Calculated properties

With LAK, we obtain for TiSiO4 (space group F-43m) (+1.5% biaxial strain in the (001) plane) an energy relative to the unstrained structure of 2.417 meV/atom and a mean in-plane stress (negative in compression) of 1.349 GPa.
With WC, we obtain for ordered Sc0.25In0.5Ga0.25N (space group P3m1, no. 156) (-1.2% biaxial strain parallel to (0001)) an orientationally averaged effective hole mass (harmonic average) of 0.596 m₀.
With PBE, we obtain for the Ag-Ni-Sn compound Ag2Ni3Sn2 (space group C2/m, no. 12) (-0.75% strain applied along the [010] axis) a unit-cell edge length a of 12.05 angstrom, a unit-cell parameter b of 4.026 angstrom, a unit-cell parameter c of 5.411 angstrom, a ρ of 8.480 g cm⁻³, an average nearest-neighbor distance of 2.598 angstrom and a minimum distance from Ag to its nearest neighbors of 2.661 angstrom.
Calculations on ordered Cd0.2Zn0.8Te (space group I-4m2, no. 119) (biaxially strained by +1.5% in the (001) plane, cell otherwise fixed) with LDA yield an energy relative to the unstrained structure of 4.532 meV/atom and a mean in-plane stress (negative in compression) of 1.617 GPa.
With SCAN, we obtain for the Ag-Ni-Sn compound AgNi2Sn (space group F-43m, no. 216) a ΔH_f of 0.16 eV/atom.
Calculations on IrPt2NiSi4 (space group Pm) (+1.5% biaxial strain in the (100) plane, other dimensions held) with PBE yield an average nearest-neighbor distance of 2.414 angstrom, a minimum distance from Si to its nearest neighbors of 2.382 angstrom and a longest Si–neighbour distance in the first coordination sphere of 2.831 angstrom.
Calculations on zirconium(IV) selenide (ZrSe2) (space group P21/c, no. 14) with GFN1-xTB (tight binding) yield a bulk elastic modulus of 46 GPa.
With PBEsol, we obtain for the Ti-W-Rh compound TiWRh2 (space group P4/mmm, no. 123) (-0.8% biaxial strain parallel to (001)) an atomic volume of 14.3 Å^3/atom.
With PBEsol, we obtain for the Mo-Ni-Al compound MoNi2Al (space group Fm-3m, no. 225) a ΔH_f of -0.20 eV/atom.
Measurements on unstrained Ga (Cmce) find a volume of 19.47 Å³/atom (diffraction). With PBE, we obtain for elemental gallium (Ga) (space group Cmce, no. 64) (+1.2% biaxial strain parallel to (100)) an atomic volume of 20.7 Å^3/atom.
Calculations on ordered In0.5Ga0.5S0.25Se0.75 (space group P3m1, no. 156) (+4.5% biaxial strain parallel to (0001)) with PBE+D3(BJ) (remark: without LO-TO splitting) yield a highest-frequency Γ mode without LO–TO splitting of 260 cm-1.
With PBE, we obtain for V2NbN3 (vanadium niobium nitride) (space group P-3m1, no. 164) (cell parameters taken from Ti2NbN3) an average DOS within approximately ±0.2 eV of the Fermi level of 0.795 states/eV per atom.
Calculations on InAlS3 (indium aluminum sulfide) (space group R-3, no. 148) with HSE06@PBE yield a theoretical smallest direct gap of 2.611 eV.
Calculations on AuScSSe (space group R3m) with PBE yield a theoretical smallest direct gap of 1.143 eV.
Calculations on a sheet of WMoS4 with PBEsol yield an ionisation energy of 5.83 eV.
With GFN1-xTB (tight binding), we obtain for ordered Zr0.25Ti0.75O2 (space group C222, no. 21) (-1.5% biaxial strain parallel to (010)) a theoretical smallest direct gap of 1.744 eV.
With PBEsol, we obtain for SrAl2TiO6 (space group R32) (at 6 GPa) a theoretical smallest direct gap of 1.949 eV.
Calculations on WTi3Si4 (space group Pmm2) (at 8 GPa) with LAK yield an average DOS within approximately ±0.2 eV of the Fermi level of 0.403 states/eV per atom.
Calculations on Y2GeHfO7 (space group Cm, no. 8) with PBE yield a lowest zone-center optical phonon frequency (negative if imaginary) of 98.16 cm-1.
With PET-OMat-S (machine-learned potential), we obtain for the Ti-Pt-Al compound Ti2PtAl5 (space group P2, no. 3) a bulk elastic modulus of 120 GPa.
Calculations on Ca3ScFeO6 (calcium scandium iron oxide) (space group R-3c, no. 167) with PBE+U yield an atomic volume of 12.5 Å^3/atom.
With LDA, we obtain for c-boron nitride (-3% strain applied along the [111] axis) an energy relative to the unstrained structure of 17.39 meV/atom and a longitudinal stress in uniaxial tension (+) or compression (−) of -33.03 GPa.
Calculations on ordered Ge0.125Si0.875C (space group R3m, no. 160) with PBE yield a CBM effective mass of 0.50 m₀.
With revPBE, we obtain for ScNbSe3 (scandium niobium selenide) (space group R-3, no. 148) (remark: doubtful) an average DOS within approximately ±0.2 eV of the Fermi level of 0.566 states/eV per atom.